Simulation summary

compound, symmetry, system, theory, remark, result, experimental value
Mg3Sc, Pm-3m, "(111) surface, 7.8 Å film", r2SCAN, -, work function 3.74 eV, -
Al4P2AsSb, "R3m, No. 160", -, HSEsol, -, theoretical band gap 0.81 eV, -
ordered Sn0.5Si0.5C, "R3m, No. 160", -, PET-OMat-S (machine-learned potential), -, volume 13.4 Å³/atom, -
ZrGe2, Cmcm, "(001) surface, 5.7 Å film", PBE, doubtful, density of states within about 0.2 eV of the Fermi level 0.507 states/eV per atom, -
Cd5S2Se2Te(100) surface, "I-4m2, No. 119", 6.5 Å thick, PBE, -, ionization energy 5.29 eV, -
Sr2CuO4, I4/mmm, -, SevenNet-l3i5 (machine-learned potential), -, energy of formation -1.79 eV/atom, -
beta-InSe, P63/mmc, -, LDA, -, theoretical smallest direct gap 0.284 eV, band gap 1.28 eV
antifluorite potassium sulphide(111) surface, -, 17.0 Å thick, LDA, -, ionization energy 3.47 eV, -
bcc iron(001) surface, "Im-3m, No. 229", 12.9 Å thick, PBEsol, -, net moment 2.42 μB/atom, -
Mn3Ge, P63/mmc, "(0001) surface, 4.1 Å film", PBEsol, -, theoretical band gap 0.00 eV, "bulk Mn3Ge (phase not stated): band gap 0 eV (a metal, no gap)"
YAl2N3, "Cmc21, No. 36", -, PBEsol, -, theoretical smallest direct gap 2.364 eV, -
ordered Ge0.5Si0.5O2, "Cmmm, No. 65", "Ag_Si, sublattice concentration 1/4", mBJ, -, net spin moment of the cell 1 μB; largest spin moment on one atom 0.384 μB, -
PdNiSi2(010) surface, "Pmn21, No. 31", 10.9 Å thick, LDA, -, theoretical band gap 0.00 eV, -
SnGe2SeTe2, P3m1, -, PBEsol, -, elastic constant C13 28.89 GPa; elastic constant C33 56.00 GPa; elastic constant C44 40.06 GPa; Poisson's ratio (Hill average) 0.221; longitudinal speed of sound in a polycrystal 3.690 km/s; transverse speed of sound in a polycrystal 2.210 km/s, -
Pb2HfTiO6, "P4mm, No. 99", "V_O^{0} (next to 2 Hf), 30-atom host supercell, chemical potentials taken from the elemental phases", PBE, -, defect formation energy 4.94 eV, -
ordered Ga0.5Al0.5As, "P1, No. 1", "Mg_Al (site 1 of 3), sublattice concentration 1/6", PBE, -, lattice constant a 4.076 Å; lattice constant b 7.028 Å; lattice constant c 10.84 Å; mean distance from the doped site to its 4 nearest neighbours 2.570 Å; change in volume per atom 1.255 %, -
PtS (platinum(II) sulfide), "P42/mmc, No. 131", "(101) slab, 9.2 Å thick", PBE0@PBE, -, electron affinity 4.74 eV, -
Mg2ZnO3, "Cmc21, No. 36", -, rigid-ion Morse (force field), -, energy of mixing from ZnO and MgO in the P63mc structure -0.935 meV/atom, -
Ga2AlAs2Sb(11-20) surface, "P3m1, No. 156", 6.3 Å thick, PBE, -, ionization energy 5.00 eV, -
ZrMo3Se3Te5, "Pm, No. 6", "atomically thin sheet, 2 layers thick", PBE+D3(BJ), -, cleavage energy 0.63 J/m2, -
ZrTi2C3, P-3m1, "P substituting for C (next to 3 Ti and 3 Zr), 1 in 12", LDA, -, density of states within about 0.4 eV of the Fermi level 0.209 states/eV per atom, -
InGa3P3As, P3m1, "neutral As vacancy, 32-atom cell, from the pure elements", LDA, doubtful: it includes the strain energy of another functional's geometry, defect formation energy 3.20 eV, -
Si4C(11-20) surface, "R3m, No. 160", 7.0 Å thick, LDA, -, density of states within about 0.2 eV of the Fermi level 0.173 states/eV per atom, -
Sc2Pb4NbBiO12, "Pmm2, No. 25", -, r2SCAN, doubtful: the cell and its end members may not have kept one structure, energy of mixing from ScPb2NbO6 and ScPb2BiO6 in the Amm2 structure 4.685 meV/atom, -
HfZrSnS6, -, atomically thin sheet, r2SCAN, -, electron affinity 5.89 eV, -
AlSc2N3, I4/mmm, "(001) surface, 19.6 Å film", r2SCAN+rVV10, -, ionization energy 3.22 eV, -
Li2CrO4 (lithium chromate), "Cmcm, No. 63", "V_Li^{0} (6-fold site), supercell of 28 atoms", r2SCAN+rVV10, doubtful, net spin moment of the cell 0.988 μB, -
Al5InAs2P4, P1, -, GFN1-xTB (tight binding), -, volume 22.2 Å³/atom, -
Hf3S5Te, -, "Sb substituting for Te in a sheet, 1 in 4", PBE, -, work function 5.57 eV, -
Si3CSn2, "Imm2, No. 44", -, PET-OMAD-S (machine-learned potential), -, volume 20.3 Å³/atom, -
Pb2SSe, R-3m, -, PBEsol, -, volume 27.0 Å³/atom, -
BiSbSTe2, "R3m, No. 160", "atomically thin sheet, 1-layer", MS2, doubtful: it includes the strain energy of another functional's geometry, energy of formation -0.16 eV/atom, -